Simulation summary

According to HSE06+D3, CdAt2 (#166) has an average electron effective mass of 0.15 m_e.

According to vdW-DF3-opt2, AgCu4 (#139) has a DOS within ~0.4 eV of E_F of 0.280 states/eV per atom.

According to r²SCAN, a (11-20)-oriented surface of YGa3Al2 (#164) (9.0 Å thick) has an E_vac − E_F of 3.9 eV.

According to r²SCAN, F-site Br (Br_F) in RhF3 (#227) (1-in-24 replacement) (remark: doubtful: two programs disagree under PBEsol) has a ΔE_sub of 1.8 eV.

At the r²SCAN level, BaUTe4 (C2/m) shows a DOS within ~0.4 eV of E_F of 0.439 states/eV per atom, a spin polarization around the Fermi energy of 78.34 % and a largest atomic spin magnetic moment of 2.351 Bohr magnetons.

According to r2SCAN+rVV10, the (010) surface of Fe3Si4 (C2/m) (9.0 Å film) has a DOS within ~0.2 eV of E_F of 0.506 states/eV per atom, a spin polarization around the Fermi energy of -25.72 % and a largest atomic spin magnetic moment of 2.509 Bohr magnetons.

At the PET-OMat-S (machine-learned potential) level, Pt5Al (#123) shows a K_0 of 221 GPa.

At the r²SCAN level, ScPtZn (#63) shows a cell parameter a of 4.233 Å, a lattice constant b of 9.248 Å and a length of lattice vector c of 5.241 Å. When it is measured, a = 4.253, b = 9.184, c = 5.233 Å (single crystal, single-crystal X-ray diffraction, on the paper's own axes).